Computed values

According to DFT (PBEsol), Al₃As₂PO₁₂ (C2) (remark: doubtful) has a hole mass (harmonic mean over directions) of 8.120 m_e. At the DFT (PBE) level, the (1 1 0) face of tetrataenite (NiFe) (t_film = 8.9 Å) shows a density of states within about 0.2 eV of the Fermi level of 0.884 states/eV per atom, a spin polarisation near the Fermi level of -66.85 % and a largest spin moment on one atom of 2.948 μB. As measured, NaH4AsO5 (P21/m) has a volume of 10.66 Å³/atom (diffraction). According to DFT (PBEsol), NaH₄AsO₅ (P2₁/m) has a volume of 10 Å³/atom. According to optB88-vdW, ScInSe3 (P3m1) has a mean electron mass of 0.18 m_e. At the vdW-DF-cx level, ordered SrHf₀.₅Ti₀.₅O₃ (Fm-3m) shows an energy of formation of -3.6 eV/atom. Measurements on Fe (Im-3m) find a mean surface energy of 1.95 J/m² (in ultra high vacuum or helium). At the MACE-MPA-0 (machine-learned potential) level, the (0 0 1) face of ferrite (iron) (t_film = 15.6 Å) shows a surface energy of 2.5 J/m2. At the r²SCAN+rVV10 level, the (0 1 0) face of MgCd₂C₃N₆ (C2/m) (t_film = 15.5 Å) shows an electron affinity of 2.5 eV. When AlZr (Cmcm) is measured, the formation enthalpy is -106 kJ/mol, or -0.5493 eV/atom (Knudsen effusion). At the DFT (PBE) level, AlZr (P-6m2) shows an energy of formation of -0.2 eV/atom. Measurements on bulk Cd0.5Zn0.5Se (alloy, F-43m) find a band gap of 2.1 eV (experimental value quoted from Adachi's 2009 compilation). At the HSE06@PBE level, the (11-20) face of ordered Cd₀.₅Zn₀.₅Se (R3m) (t_film = 8.3 Å) shows a calculated band gap of 2.5 eV. According to DFT (PBEsol), v_{Si} (q = 0) (site 2 of 3) in TaSi₃C₄ (P3m1) (32 atoms per supercell, pure elements as reference) has a defect formation energy of 5.3 eV. At the PET-MAD-S 1.6+D3(BJ) (machine-learned potential) level, ZrPtS₂Se₂ (Pm) shows a lowest optical phonon at the zone centre (negative if imaginary) of 41.24 cm⁻¹. At the r2SCAN meta-GGA level, a neutral Se vacancy (site 3 of 3) in Pb2Sn4S3Se3 (Pm) (24-atom cell) shows a calculated gap between filled and empty levels of 0.040 eV.